Computed values

Compound	Space group	Case	lab value	Theory	Remark	Result
barium yttrium silicide (BaY<sub>3</sub>Si<sub>2</sub>)	P-1	-	-	r²SCAN	-	ΔH<sub>f</sub> -0.63 eV atom⁻¹
Ni3MoO6	C2/m	-	-	r²SCAN+U	-	density 5.50 g/cm³; energy relative to competing phases 95 meV per atom
Be<sub>4</sub>AlHC<sub>2</sub>O	P6<sub>3</sub>mc	-	-	r²SCAN	-	net spin moment 0.00 Bohr magnetons per atom
PdCd	P4/mmm	-	-	r²SCAN+rVV10	-	ΔH<sub>f</sub> -0.47 eV atom⁻¹
molybdenum chromium carbide (Mo<sub>3</sub>CrC<sub>3</sub>)	P6<sub>3</sub>/mmc	-	-	r²SCAN	-	ΔH<sub>f</sub> 0.18 eV atom⁻¹
strontium rhenium oxide (Sr<sub>2</sub>ReO<sub>4</sub>)	I4/mmm	-	-	HSE	-	calculated lowest direct bandgap 2.79 eV; density 7.20 g/cm³; energy relative to competing phases -3 meV per atom
niobium oxide phosphate (NbO(PO<sub>4</sub>))	P-4m2	-	-	r²SCAN	-	net spin moment 0.00 Bohr magnetons per atom
Sc<sub>2</sub>SiTe<sub>5</sub>	P-1	spin-paired calculation	-	r²SCAN+rVV10	-	cell volume per atom 30.5 Å³ per atom
indium titanium tungsten nitride (InTiWN<sub>2</sub>)	Amm2	-	-	r²SCAN	-	cell volume per atom 13.8 Å³ per atom
nickel cobalt sulfide (NiCo<sub>3</sub>S<sub>4</sub>)	P-3m1	-	-	r²SCAN+rVV10	-	density 5.38 g/cm³; energy relative to competing phases 15 meV per atom; atomisation energy per atom 4.51 eV atom⁻¹; total DOS at the Fermi energy 0.25 per eV per atom
K<sub>4</sub>InTi<sub>4</sub>SbTe<sub>8</sub>	P3m1	-	-	GGA-PBEsol	the magnetic order is undecided	net spin moment 0.22 Bohr magnetons per atom
bismuth molybdenum oxide (BiMoO<sub>3</sub>)	R3c	-	-	r²SCAN+rVV10	-	cell volume per atom 12.9 Å³ per atom
Cs5GeO3(NH)(NH2)	P1	gap: HSE06, wavelength: 589, thickness: 500	-	r²SCAN with independent particles and HSE06's gap, at long wavelengths	-	zero-frequency IPA refractive index n(0) 1.78; static birefringence Δn (IPA) 0.037
V<sub>2</sub>OS<sub>3</sub>	P2<sub>1</sub>/m	-	-	r²SCAN+rVV10	-	calculated lowest direct bandgap 0.19 eV
CrRuAl<sub>3</sub> intermetallic	P4mm	-	-	r²SCAN	-	maximum local moment m<sub>max</sub> 3.33 μ_B; μ<sub>0M</sub> 0.00 T; abs(P(E<sub>F</sub>)) 0.00 %; ferromagnetic stabilization energy relative to the lowest competing magnetic order -190 meV per magnetic atom
digallium pentatelluride (Ga<sub>2</sub>Te<sub>5</sub>)	I4/m	-	-	r²SCAN+rVV10	-	cell volume per atom 31.4 Å³ per atom
potassium sodium chromium telluride (KNa<sub>3</sub>Cr<sub>4</sub>Te<sub>8</sub>)	R-3m	-	-	HSE	-	calculated E<sub>g</sub> 0.32 eV
calcium gallium silicide (CaGa<sub>5</sub>Si<sub>3</sub>)	C2/m	-	-	r²SCAN	-	density 4.21 g/cm³; energy relative to competing phases 144 meV per atom; atomisation energy per atom 3.46 eV atom⁻¹; total DOS at the Fermi energy 0.14 per eV per atom
EuTiCr3As5	P63mc	-	-	r²SCAN	the magnetic order is undecided	maximum local moment m<sub>max</sub> 6.69 μ_B; μ<sub>0M</sub> 0.56 T; abs(P(E<sub>F</sub>)) 22 %; ferromagnetic stabilization energy relative to the lowest competing magnetic order -37 meV per magnetic atom
LiAlB<sub>4</sub>C<sub>4</sub>	P2<sub>1</sub>/c	-	-	r²SCAN	-	cell volume per atom 8.3 Å³ per atom
titanium tin antimonide (TiSn<sub>3</sub>Sb<sub>5</sub>)	P4/m	-	-	r²SCAN+rVV10	the magnetic order is undecided	maximum local moment m<sub>max</sub> 0.43 μ_B; μ<sub>0M</sub> 0.01 T; abs(P(E<sub>F</sub>)) 6 %; ferromagnetic stabilization energy relative to the lowest competing magnetic order 1 meV per magnetic atom
manganese silicon nitride (MnSiN<sub>2</sub>)	Pna2<sub>1</sub>	-	volume 10.83 Å³/atom (diffraction)	r²SCAN	-	cell volume per atom 10.7 Å³ per atom
lanthanum magnesium nickel nitride (LaMgNiN<sub>3</sub>)	P4/nmm	-	-	r²SCAN	-	density 5.45 g/cm³; energy relative to competing phases 271 meV per atom; atomisation energy per atom 4.62 eV atom⁻¹; total DOS at the Fermi energy 0.25 per eV per atom
As<sub>4</sub>Te<sub>4</sub>	P2<sub>1</sub>/c	-	-	r²SCAN+rVV10	-	shear modulus 10 GPa; E 24 GPa
hafnium germanide (Hf<sub>6</sub>Ge)	C2/m	-	-	r²SCAN	-	net spin moment 0.00 Bohr magnetons per atom
B2O3	R3	-	B2O3 (amorphous): density 1.84 g/cm³ (293 K); B2O3 (phase not stated): cohesive energy 6.467 eV per atom (heats of formation)	r²SCAN+rVV10	-	density 1.39 g/cm³; energy relative to competing phases 78 meV per atom; atomisation energy per atom 6.73 eV atom⁻¹
Co<sub>6</sub>RhPt intermetallic	P-6m2	(0001) slab	-	r²SCAN	-	surface energy γ 2.09 J/m2
Be3Zn3P4	Pm	-	-	r²SCAN	-	net spin moment 0.00 Bohr magnetons per atom
magnesium manganese telluride (MgMnTe<sub>2</sub>)	P3m1	-	-	r²SCAN+rVV10	-	ΔH<sub>f</sub> -0.72 eV atom⁻¹
copper chromium titanium oxide (CuCrTiO<sub>4</sub>)	Cm	-	-	r²SCAN+U	-	cell volume per atom 10.9 Å³ per atom
La<sub>2</sub>SbTe<sub>2</sub>	Ibam	(010) slab	-	r²SCAN+rVV10	-	surface energy γ 0.52 J/m2
K<sub>3</sub>TiMn<sub>2</sub>Sb<sub>3</sub>Te	Cm	(111) slab	-	r²SCAN+rVV10	may be polar	surface energy γ 0.38 J/m2